Formula  Space group  Case  Method  Result  experiment
CSi2  P3m1  -  PET-OMat-S (machine-learned potential)  volume 13 Å³/atom  -
trigonal GaAl2Sb3  #156  -  GW (G₀W₀@PBE)  calculated smallest direct gap 1.003 eV  -
cubic Pt  #225  -  DFT-r2SCAN  elastic constant C44 63.22 GPa; Poisson's ratio (Hill average) 0.406; longitudinal speed of sound in a polycrystal 4.056 km/s; transverse speed of sound in a polycrystal 1.617 km/s; elastic Debye temperature 219.6 K  C44 76.5 GPa (fcc), Poisson's ratio 0.39 (fcc, 293 K), longitudinal speed of sound 3.96 km/s (298 K), transverse speed of sound 1.73 km/s (293 K), Debye temperature 240 K (fcc)
Zn3Si2GeN6  P31m  +0.8% uniaxial strain along [11-20]  DFT-PBE  energy relative to the unstrained cell 0.443 meV/atom; uniaxial stress, positive in tension 1.742 GPa  -
layered LiTiO2  #166  uniaxial strain ε = -0.8% along [1-100]  PET-MAD-S 1.6 (machine-learned potential)  energy relative to the unstrained cell 0.374 meV/atom; uniaxial stress, positive in tension -1.749 GPa  -
cubic GdTiO3  #221  -  DFT-PBEsol  density 7.291 g/cm³; mean distance to the nearest neighbour 2.092 Å; lattice constant a 3.863 Å; mean distance from the Gd site to its 12 nearest neighbours 2.732 Å  -
tetragonal BaCaSn2O6  #123  -  DFT-r2SCAN  formation energy -2.4 eV/atom  -
WSn3S7Se  -  freestanding sheet  DFT-PBE  mean distance to the nearest neighbour 2.499 Å; height between the outermost atoms 3.029 Å; lattice constant a 7.450 Å; lattice constant b 12.97 Å; mean distance from the W site to its 6 nearest neighbours 2.457 Å  -